DFT results

When HfSSe (space group P2/m) (biaxially strained by +3% in the (100) plane) is calculated with rev-vdW-DF2 (remark: without LO-TO splitting), the highest phonon wavenumber at q = 0 (without LO–TO splitting) is 297 cm^-1. We ran PBE on AgAuCo2In8 (space group P422) and found that its net magnetic moment μ is 0.07 μ_B/atom. When Hf3Zr2CN4 (space group R3m) is calculated with PET-OMat-S (machine-learned potential) (remark: without LO-TO splitting), the highest phonon wavenumber at q = 0 (without LO–TO splitting) is 607 cm^-1. When VTaGe4 (space group Pmc21) (+2% uniaxial strain along [001]) is calculated with PBEsol, the DOS near EF (about ±0.4 eV) is 0.564 states/eV per atom, the E_strain is 3.552 meV/atom and the longitudinal stress in uniaxial tension (+) or compression (−) is 3.889 GPa. When ReWS4 (space group P-6m2) is calculated with r2SCAN+rVV10, the DOS near EF (about ±0.2 eV) is 0.577 states/eV per atom. When HgSiN2 (space group P-6m2) is calculated with LAK, the density of states at the Fermi level is 0.435 states/eV per atom and the avg. Fermi velocity vF is 4.202 10⁵ m/s. Measurements on unstrained BaTiO3 (Pm-3m) find a band gap of 3.41 eV (thermal gap from high-temperature equilibrium conductivity (above 600 C), conductivity minimum vs PO2). We ran HSE06 on cubic perovskite BaTiO3 (biaxially strained by -1.2% in the (001) plane) and found that its computed smallest direct gap is 3.153 eV. When WMoTe4 (space group P-6m2) (+1.6% uniaxial strain along [1-100], other dimensions held) is calculated with rVV10, the computed bandgap energy is 0.70 eV. When a sheet of Sn2PtS4Se2 is calculated with HSE06@PBE, the computed bandgap energy is 2.13 eV. Measurements on SiO2 (P41212) find a volume of 14.27 Å³/atom (diffraction). When alpha-cristobalite SiO2 is calculated with non-SCC DFTB (tight binding), the cell volume per atom is 13.5 Å³ per atom. When PtNi3SiGe3 (space group Pm) (under uniaxial strain of -2.4% in the [001] direction, other dimensions fixed) is calculated with PBEsol, the DOS near EF (about ±0.2 eV) is 0.283 states/eV per atom, the E_strain is 5.768 meV/atom and the longitudinal stress in uniaxial tension (+) or compression (−) is -5.700 GPa. We ran LDA on Zn2TeS (space group Cm) and found that its formation energy from the elements is -0.64 eV per atom. As measured, CdF2 (Fm-3m) has an electron mass of 0.4 m_e. When cubic CdF2 is calculated with rSCAN, the CBM effective mass is 0.39 m₀. When GeSSe (space group P3m1) is calculated with PBE+D3(BJ) (remark: without LO-TO splitting), the highest phonon wavenumber at q = 0 (without LO–TO splitting) is 351 cm^-1. When Ba2PbGeF12 (space group C2/m) (under uniaxial strain of -4.5% in the [010] direction, other dimensions fixed) is calculated with PW91, the orientationally averaged effective hole mass (harmonic average) is 3.295 m₀, the E_strain is 8.995 meV/atom and the longitudinal stress in uniaxial tension (+) or compression (−) is -4.479 GPa. When CaAl2S4 (space group Fd-3m) is calculated with PET-OMat-S (machine-learned potential), the cell volume per atom is 21.3 Å³ per atom. We ran PBEsol on VCo2NiSi2 (space group P21/m) and found that its cell volume per atom is 11.2 Å³ per atom. We ran PBE0@PBE on InGa4P5 (space group Imm2) and found that its computed bandgap energy is 2.64 eV. When In3GaPAs3 (space group Pm) is calculated with r2SCAN, the computed bandgap energy is 0.40 eV. When Ba2TiSnO6 (space group P4/mmm) is calculated with PET-MAD-S 1.6 (machine-learned potential), the cell volume per atom is 13.4 Å³ per atom. When Al4P3As (space group R3m) is calculated with r2SCAN, the computed bandgap energy is 1.64 eV. We ran PBE+D3(BJ) on an isolated sheet of Mo2Zr2Se3Te5 and found that its mean nearest-neighbor separation is 2.701 Å, its geometric thickness (center to center of the outermost atoms) is 10.37 Å, its a-axis lattice constant is 3.589 Å, its unit-cell parameter b is 6.171 Å and its ⟨dNN⟩ (Zr site, 8-fold coordination) is 2.977 Å. When Sc3Fe2Si3 (space group Cmcm) is calculated with PBE, the largest local spin magnetic moment μ_spin is 0.000 μB. We ran PBEsol on InAl2GaAs3Sb (space group P1) (P1 order with 54% unlike pairs) (remark: doubtful: it relaxed to a cell whose proportions differ from the given one's by over 8%) and found that its cell volume per atom is 25.5 Å³ per atom. We ran PBEsol on TaSbS5 (space group I4mm) and found that its ρ is 3.330 g/cc, its mean nearest-neighbor separation is 2.352 Å, its a-axis lattice constant is 6.059 Å, its lattice constant c is 12.58 Å and its ⟨dNN⟩ (S site, 2-fold coordination) is 2.570 Å. We ran MACE-MPA-0 (machine-learned potential) on Mg2NbGeO6 (space group R3) and found that its formation energy from the elements is -2.44 eV per atom. When Cu2GaScO4 (space group P-3m1) (in the unit cell of Cu2GaAlO4) is calculated with WC, the computed bandgap energy is 1.45 eV. We ran PBEsol on RuRh (space group C2) and found that its cell volume per atom is 13.5 Å³ per atom. We ran PBEsol+D3(BJ) on SnZnO2 (space group P21/m) and found that its cell volume per atom is 14.4 Å³ per atom. When Sn3GeSi2N8 (space group Pm) is calculated with SevenNet-0 (machine-learned potential), the cell volume per atom is 14.1 Å³ per atom. We ran MACE-MPA-0 (machine-learned potential) on W2CoAl5 (space group P4/mmm) and found that its formation energy from the elements is -0.10 eV per atom. We ran Tersoff (force field) on GeSi7 (space group P-43m) (under biaxial strain of -2.25% in the (001) plane, other dimensions fixed) and found that its E_strain is 15.03 meV/atom and its average in-plane stress (tensile positive) is -5.406 GPa.